Computed values

Task: estimate the PBEsol result for BaAgF5 (space group P-1) (remark: doubtful).
Answer: hole conductivity effective mass (directional harmonic mean) 5.269 m₀

Task: estimate the HSE06 result for a 2D form of Ca2MnBr6 (space group C2/m, no. 12) (1-layer slab).
Answer: hole conductivity effective mass (directional harmonic mean) 1.054 m₀ and maximum site-projected spin moment 4.670 Bohr magnetons

Task: estimate the MS2 result for zircon-type YVO4.
Answer: hole conductivity effective mass (directional harmonic mean) 4.156 m₀

Task: estimate the vdW-DF2 result for Al7P4As3 (space group R3).
Answer: hole conductivity effective mass (directional harmonic mean) 0.292 m₀

Q: What does r²SCAN give for Mg2Sc2MnS6 (space group C2/m) (remark: doubtful)?
A: The hole conductivity effective mass (directional harmonic mean) is 1.480 m₀.

Q: What does r²SCAN give for Sc2CuS2Te2O14 (space group P-1, no. 2) (remark: doubtful: a reported test of magnetic order or of stability may not show what is said of it)?
A: The hole conductivity effective mass (directional harmonic mean) is 5.451 m₀.

Q: What does PBEsol give for CrAsSe (space group P2_13, no. 198)?
A: The hole conductivity effective mass (directional harmonic mean) is 0.476 m₀, the arithmetic mean of the Voigt and Reuss shear moduli is 57.67 GPa, the modulus of elasticity (Hill average) is 145.1 GPa, the elastic tensor component C11 is 198.0 GPa, the elastic tensor component C12 is 50.73 GPa and the elastic tensor component C44 is 48.93 GPa.

Q: What does r²SCAN give for InAl5PAs5 (space group Cm, no. 8)?
A: The hole conductivity effective mass (directional harmonic mean) is 0.264 m₀.

Task: estimate the SOGGA result for Fr5BrClI3 (space group Cm) (remark: doubtful).
Answer: hole conductivity effective mass (directional harmonic mean) 1.563 m₀

Task: estimate the LDA result for a 2D form of ScSeCl (space group Pmmn, no. 59) (1-layer slab).
Answer: hole conductivity effective mass (directional harmonic mean) 0.325 m₀

Task: estimate the PBEsol+D3 result for a 2D form of GaAlSeS (space group P3m1, no. 156) (1-layer slab).
Answer: hole conductivity effective mass (directional harmonic mean) 0.257 m₀

Q: What does TASK give for Bi4Sb2S2Te7 (space group P1, no. 1)?
A: The hole conductivity effective mass (directional harmonic mean) is 0.170 m₀.

Q: What does PBEsol give for AuGaS2 (space group Cc, no. 9)?
A: The hole conductivity effective mass (directional harmonic mean) is 0.359 m₀, the arithmetic mean of the Voigt and Reuss shear moduli is 17.48 GPa, the modulus of elasticity (Hill average) is 44.20 GPa, the ν (Hill average) is 0.264 and the polycrystalline longitudinal sound velocity is 2.882 km s⁻¹.

Task: estimate the PBEsol result for AgInTeS (space group I2_12_12_1, no. 24) (remark: doubtful: the gap is so narrow that the bands may be inverted).
Answer: hole conductivity effective mass (directional harmonic mean) 0.118 m₀

Q: What does r²SCAN give for BaSr2TaN3 (space group Amm2, no. 38) (remark: doubtful)?
A: The hole conductivity effective mass (directional harmonic mean) is 1.245 m₀.

Q: What does PBEsol give for Ta5Nb3O12 (space group P1)?
A: The hole conductivity effective mass (directional harmonic mean) is 2.358 m₀ and the mixing energy relative to Nb2O3 and Ta2O3 in the R-3 structure is -20.86 meV/atom.

Q: What does optB88-vdW give for AlIn3Ga6P10 (space group P1, no. 1)?
A: The hole conductivity effective mass (directional harmonic mean) is 0.224 m₀.

Task: estimate the r2SCAN+D3(BJ) result for ordered WS1.4Se0.6 (space group Cm, no. 8).
Answer: hole conductivity effective mass (directional harmonic mean) 0.704 m₀
Measurements on WS1.4Se0.6 (hexagonal monolayer, P63/mmc) find a hole mass of 0.5 m_e (monolayer, nano-ARPES).

Q: What does r²SCAN give for AgAlSiTeSe3 (space group P1, no. 1) (remark: doubtful)?
A: The hole conductivity effective mass (directional harmonic mean) is 1.123 m₀.

Q: What does r2SCAN+D3(BJ) give for GeBiTe3 (space group P-31m, no. 162)?
A: The hole conductivity effective mass (directional harmonic mean) is 0.372 m₀, the arithmetic mean of the Voigt and Reuss shear moduli is 12.57 GPa, the modulus of elasticity (Hill average) is 31.90 GPa, the elastic tensor component C11 is 59.75 GPa, the elastic tensor component C12 is 19.57 GPa and the elastic tensor component C13 is 11.43 GPa.

Q: What does r²SCAN give for a 2D form of ScBi2SbSe6 (space group Cm, no. 8) (1-layer slab)?
A: The hole conductivity effective mass (directional harmonic mean) is 0.693 m₀.

Q: What does LDA give for a 2D form of InS (space group R-3m, no. 166) (4 monolayers)?
A: The hole conductivity effective mass (directional harmonic mean) is 5.095 m₀.

Q: What does rev-vdW-DF2 give for Ta2Ga2O2BrCl7 (space group P1, no. 1)?
A: The hole conductivity effective mass (directional harmonic mean) is 0.776 m₀ and the mixing energy relative to TaGaOCl4 and TaGaOBr4 in the C2 structure is 0.736 meV/atom.

Task: estimate the PBEsol+D3 result for MgCdHg3S5 (space group R3m) (remark: doubtful: the gap is so narrow that the bands may be inverted).
Answer: hole conductivity effective mass (directional harmonic mean) 0.133 m₀